DFT results

Li2PbThCl8 (P-1); HSE; computed E_g: 5.0 eV
MgFe6Sn6 (P6/mmm, no. 191); r²SCAN; cell volume per atom: 17 Å³/atom
SrCa2WN4 (Pbca, no. 61); r2SCAN shifted to the HSE06 gap; static index of refraction (electronic only): 2.26; high-frequency dielectric constant: 5.11; refractive index at a wavelength of 589 nm: 2.36; long-wavelength birefringence: 0.026; Δn(589 nm): 0.030; Abbe's number: 17
Ti8C3N (P63mc); r²SCAN; 3d-projected electron count per Ti site in the occupied bands: 2.8; titanium 3d band centre (filled states only, Fermi level at zero): -2.06 eV; 2p-projected electron count per C site in the occupied bands: 3.4; carbon 2p band centre (filled states only, Fermi level at zero): -3.62 eV; 2p-projected electron count per N site in the occupied bands: 4.2; nitrogen 2p band centre (filled states only, Fermi level at zero): -5.24 eV
Sc2CuGa9 (P4/mmm, no. 123); r²SCAN; orbital-resolved DOS at E_F for Sc 3d (eV⁻¹ per Sc atom): 0.46; orbital-resolved DOS at E_F for Cu 3d (eV⁻¹ per Cu atom): 0.11; orbital-resolved DOS at E_F for Ga 4s (eV⁻¹ per Ga atom): 0.10; orbital-resolved DOS at E_F for Ga 4p (eV⁻¹ per Ga atom): 0.19
Ti2CoNiIr2Ga2 (P-4m2); r²SCAN; 3d-projected electron count per Ti site in the occupied bands: 2.9; titanium 3d band centre (filled states only, Fermi level at zero): -2.88 eV; 3d-projected electron count per Co site in the occupied bands: 7.8; cobalt 3d band centre (filled states only, Fermi level at zero): -2.43 eV; 3d-projected electron count per Ni site in the occupied bands: 8.9; nickel 3d band centre (filled states only, Fermi level at zero): -2.19 eV
TiCoPtCu (Pmmm, no. 47); r²SCAN; magnetic moment: 0.0 μB per atom
K3GeO3(NH2) (P-1, no. 2); r²SCAN; electron effective mass: 0.45 m0
belloite (Cu(OH)Cl); r2SCAN+U+rVV10; computed E_g: 1.8 eV; vs lab value: band gap 2.4 eV (monoclinic Phase-I, powder, UV/Vis absorption)
CaAgMnCl6 (P-31c, no. 163); r2SCAN+U; cell volume per atom: 24 Å³/atom
ordered Na0.6Li0.4I0.6Br0.4 (I4/mmm, no. 139); HSE; computed E_g: 4.7 eV
Ni5GaB2 (Immm); r²SCAN; distance between the nearest nickel and boron atoms: 2.01 Å; distance between the nearest nickel and gallium atoms: 2.52 Å